Simulation summary

[DFT-HSE06] RbAuSe3 (C2/c): theoretical least direct gap = 2.04 eV
[r2SCAN+rVV10] B12Bi (R-3m), no spin: shear modulus = 62 GPa, Young's modulus = 143 GPa
[DFT-r2SCAN] Hf2(CN2)N2 (Immm): volume = 14.7 Å³ per atom
[r2SCAN+U] Na3UO4 (Cmmm): largest atomic moment = 0.84 μB, magnetisation = 0.00 T, lead of parallel spins over the best other order = -5 meV per magnetic atom
[DFT-r2SCAN] RuOsAl2 (Fm-3m): volume = 13.4 Å³ per atom
[DFT-r2SCAN] beta-nickel diphosphate: net moment = 0.00 μB per atom
[r2SCAN+rVV10] Cs2LiScI6 (Fm-3m): net moment = 0.00 μB per atom
[r2SCAN+rVV10] Rb5AuBi2 (R-3m): density = 5.20 g/cm³, energy above competing phases = -19 meV/atom, cohesive energy = 2.13 eV/atom
[r2SCAN+rVV10] Co3Hf3SbTe3 (R3m): volume = 21.1 Å³ per atom
[RPBE against the same mixture] LuCuTe2 (P3m1), compare: mixture: energy in RPBE above the mixture of its competing phases = 38 meV per atom
[DFT-r2SCAN] ScAlSi (F-43m): energy of formation = -0.21 eV per atom
[DFT-r2SCAN] ScRu2C2 (P-3m1): net moment = 0.00 μB per atom
[DFT-r2SCAN] Sc3RhPt2Sn3 (P-62m): net moment = 0.00 μB per atom
[r2SCAN+rVV10] TlLa5Se8 (I-4): energy of formation = -2.16 eV per atom
[DFT-PBE] LiAl2B6 (P6/mmm): volume = 8.7 Å³ per atom
[r2SCAN+rVV10] Sr2SbTeI5 (C2/m): density = 4.60 g/cm³, energy above competing phases = 27 meV/atom, cohesive energy = 3.19 eV/atom
[DFT-r2SCAN] Th2Pd (I4/mcm): theoretical band gap = 0.00 eV [measured: band gap = 0 eV (C16, a metal, no gap)]
[DFT-r2SCAN] Be4Ti2N5 (R-3m): density = 3.80 g/cm³, cohesive energy = 5.75 eV/atom, states at Fermi level = 0.23 per eV per atom
[DFT-PBE] TaIrB (Pnma): energy of formation = -0.57 eV per atom
[r2SCAN+rVV10] Cu2TiBr6 (C2/m): density = 4.61 g/cm³, energy above competing phases = 21 meV/atom, cohesive energy = 3.32 eV/atom
[DFT-PBE] LaCo2As2 (P4/nmm): volume = 16.9 Å³ per atom [measured: LaCo2As2 (I4/mmm): volume = 17.21 Å³/atom (298 K, diffraction)]
[r2SCAN+rVV10] rubidium hexachlorotechnetate (Fm-3m): net moment = 0.00 μB per atom
[DFT-r2SCAN] ordered Cs0.5K0.5Bi2 (P6_3mc): volume = 37.8 Å³ per atom
[DFT-PBE] CaPt2AuGe (P4/nmm): net moment = 0.00 μB per atom
[AFQMC on the volume (against r2SCAN)] MgGa2GeN4 (I-42m): correction by AFQMC to the volume = 0.6 %
[mBJ] CsRbThBr6 (I-4): theoretical excess of the least direct gap over the band gap in mBJ = 0.00 eV
[DFT-r2SCAN] NiCoMn2Se4 (I-4): largest atomic moment = 4.18 μB, magnetisation = 0.32 T, size of the spin polarisation at Fermi level = 100 %, lead of parallel spins over the best other order = -54.2 meV per magnetic atom
[r2SCAN+rVV10] HfTa3Te6 (Cm): volume = 27.3 Å³ per atom
[DFT-r2SCAN] SrIr2Si2 (I4/mmm): shear modulus = 92 GPa, Young's modulus = 218 GPa
[r2SCAN+rVV10] NaCaSiO3(OH) (P2_1): energy of formation = -2.67 eV per atom
[DFT-r2SCAN] NaCaScO3 (C2/m): bulk modulus = 119 GPa
[r2SCAN+rVV10] BaSn2O2(OH)2 (P2_1/m): volume = 16.3 Å³ per atom [measured: BaSn2O2(OH)2 (P21): volume = 16.62 Å³/atom (diffraction)]